crystal & symmetry & system & theory & remark & top zone-centre optical mode [1/cm] & lab value \\
\hline
intermetallic HfCuSn & F-43m, no. 216 & - & optB88-vdW & without LO-TO splitting & 193 & - \\
intermetallic Ag$_3$CuPd$_2$Sn$_2$ & Amm2, no. 38 & - & PBEsol & without LO-TO splitting & 187 & - \\
Ag$_3$VS$_2$Te$_2$ & Cmm2, no. 35 & - & PBEsol & without LO-TO splitting & 403 & - \\
RbKCaSnO4 & P2/m & +3% biaxial strain in the (001) plane & PBEsol & without LO-TO splitting & 493 & - \\
In4GaSb5 & Imm2 & - & r2SCAN & without LO-TO splitting & 202 & - \\
ordered Hg$_{0.2}$Zn$_{0.8}$Te & R3m, no. 160 & under uniaxial strain of +3% in the [1-100] direction & Stillinger-Weber (force field) & without LO-TO splitting & 273 & - \\
Zn$_2$CdTeO$_6$ & R3, no. 146 & - & r2SCAN+D4 & without LO-TO splitting & 711 & - \\
In$_4$GaP$_4$As & I-4m2, no. 119 & P = 0.5 GPa & PBEsol & without LO-TO splitting & 337 & - \\
tin magnesium oxide Sn$_3$MgO$_4$ & Amm2, no. 38 & +1.5% [010]/[100] shear strain & rVV10 & without LO-TO splitting & 547 & - \\
CuScSiTe$_4$ & I-4, no. 82 & - & LDA & without LO-TO splitting & 344 & - \\
strontium tin sulfide SrSnS$_2$ & Cm, no. 8 & - & PBEsol & without LO-TO splitting & 218 & - \\
magnesium yttrium carbide MgY$_3$C & Pm-3m, no. 221 & under uniaxial strain of +1% in the [110] direction & PBEsol & without LO-TO splitting & 270 & - \\
Ti$_2$V$_2$CN & Imm2, no. 44 & - & MACE-MPA-0 (machine-learned potential) & without LO-TO splitting & 656 & - \\
wurtzite CdS & P63mc & - & r2SCAN & without LO-TO splitting & 295 & CdS (F-43m): highest zone-centre phonon 246 cm⁻¹ (film, 4.1 nm, 100 K, in situ resonant Raman) \\
intermetallic HfTaZn & Ima2, no. 46 & - & MACE-MPA-0 (machine-learned potential) & without LO-TO splitting & 220 & - \\
RbIF & I4/mmm & - & HSE06 & without LO-TO splitting & 254 & - \\